First-principles data

Ir7Pt (space group R-3m) by r2SCAN+rVV10 => rigidity modulus 215 GPa, Young's modulus 542 GPa
Hf4MnZn3 (space group P4/mmm) by r2SCAN, from the optical spectrum => plasma frequency of the conduction electrons 2.68 eV
xenotime HoPO$_4$ by r2SCAN+rVV10 => mass density 6.17 g/cm3, energy relative to competing phases -210 meV per atom
Ca$_3$SiO$_5$ (space group #186) by r2SCAN meta-GGA => cell volume per atom 14 Å³ per atom [experiment: Ca3SiO5 (Cm): volume = 13.36 Å³/atom (diffraction)]
Ag5Cl7 (space group P-1) by r2SCAN+rVV10 => mass density 4.88 g/cm3, energy relative to competing phases -2 meV per atom, cohesive energy E$_c$ 2.74 eV/atom, DOS at E$_F$ 0.22 per eV per atom
ScC (space group #62) by r2SCAN meta-GGA => cell volume per atom 12 Å³ per atom
Cr$_3$(PO$_4$)$_2$ (space group #14) by Boltzmann equation in r2SCAN+U => relative contribution of phonon coherences to the lattice thermal conductivity at room temperature (BTE, r2SCAN+U) 6.27 %, mean fractional linewidth ⟨Γ/ω⟩ at room temperature from the r2SCAN+U phonon Boltzmann equation 1.51 %
LaRhGa$_4$Ge$_2$ (space group #123) by anisotropic Eliashberg theory in r2SCAN => anisotropic Migdal–Eliashberg critical temperature T$_c$ (r²SCAN, SOC-corrected where applicable) 2.5 K
Zr$_3$Be$_2$B$_4$ (space group #12) by r2SCAN meta-GGA => rigidity modulus 182 GPa, Young's modulus 417 GPa
Hf3SnN (space group Cmcm) by GGA-PBEsol => bulk modulus B$_0$ 154 GPa
1T-LiTiS$_2$ by r2SCAN+rVV10 => heat of formation -1.7 eV/atom
BiGaTe (space group #62) by r2SCAN+rVV10 => computed band gap 0.8 eV
RbScF4 (space group Cmcm) by r2SCAN+rVV10 => cell volume per atom 17 Å³ per atom
M'-type GdTaO$_4$ by HSE06 hybrid DFT => computed band gap 5.7 eV
Mn$_2$RhGe$_3$ (space group #65) by r2SCAN meta-GGA => mass density 7.44 g/cm3, energy relative to competing phases 122 meV per atom, cohesive energy E$_c$ 4.11 eV/atom, DOS at E$_F$ 0.36 per eV per atom
Cs$_3$BS$_3$ (space group #14) by r2SCAN meta-GGA => rigidity modulus 7 GPa, Young's modulus 19 GPa